DFT results

Q: What does DFT-PBEsol give for TiCoY2O6 [Fm-3m, cubic]?
A: The density is 5.919 g/cm³, the mean distance to the nearest neighbour is 2.031 Å, the lattice constant a is 7.531 Å and the mean distance from the Y site to its 12 nearest neighbours is 2.663 Å.

Q: What does MACE-MPA-0 (machine-learned potential) give for ordered In0.5Ga0.5AlO3 [Cm, monoclinic] (remark: without LO-TO splitting)?
A: The highest zone-center phonon is 744 cm-1.

Experiment gives W (Im-3m) a = 3.165 Å (powder, X-ray diffraction standard value) and a density of 19.2 g/cm³ (fibre).
Task: estimate the DFT-PBE result for bcc W.
Answer: lattice constant a 3.185 Å, density 18.90 g/cm³ and mean distance to the nearest neighbour 2.758 Å

Task: estimate the DFT (r2SCAN) result for CsCl-type ScMg (starting model isostructural with CsCl) (remark: doubtful: it includes the strain energy of another functional's geometry).
Answer: energy relative to the CuPt type structure -74.02 meV/atom

Q: What does EAM (force field) give for Fe2CoAu [P4/mmm] (remark: doubtful: the cell is unstable against strain in DFT)?
A: The shear modulus (Hill average) is 60.91 GPa, the Young's modulus (Hill average) is 164.4 GPa, the elastic constant C11 is 226.7 GPa, the elastic constant C12 is 170.1 GPa, the elastic constant C13 is 161.9 GPa and the elastic constant C33 is 204.5 GPa.

Task: estimate the PET-MAD-S 1.6 (machine-learned potential) result for Mg4SiGe [R-3m] (+0.8% biaxial strain in the (0001) plane).
Answer: volume 22 Å³/atom

Task: estimate the DFT (LDA) result for LiCo6P4 [P-6m2] (-3% biaxial strain in the (11-20) plane).
Answer: calculated band gap 0.0 eV

In the lab, Li2Si2O5 (Ccc2) shows a = 5.807, b = 14.582, c = 4.773 Å (293 K, diffraction, on the paper's own axes) and a density of 2.454 g/cm³ (orthorhombic).
Task: estimate the DFT-PBE result for Li2Si2O5 [Ccc2, orthorhombic].
Answer: lattice constant a 5.877 Å, lattice constant b 14.77 Å, lattice constant c 4.843 Å, density 2.371 g/cm³ and mean distance to the nearest neighbour 1.695 Å